First-principles data

SCAN gives an atomically thin sheet of GaSe (ε_biax = +1.5% in plane) an energy difference ΔE with respect to the unstrained lattice of 4.804 meV per atom and an average in-plane stress σ_2D (+ tensile, − compressive) of 1.698 N/m. GLLB-SC gives GaPSe4 (I-4) ((001) plane strained biaxially by -2.4%) a m_h* (harmonic average over directions) of 0.738 m_0. PBEsol predicts that HfSn (R-3m) has an average volume per atom of 21.6 Å3/atom. In the lab, HfSn (P213) shows a volume of 21.88 Å³/atom (diffraction). revPBE+D3(BJ) predicts that LiF2H (R-3m) ((0001) plane strained biaxially by -2%) has an energy difference ΔE with respect to the unstrained lattice of 1.797 meV per atom and an average in-plane normal stress (+ tensile, − compressive) of -1.701 GPa.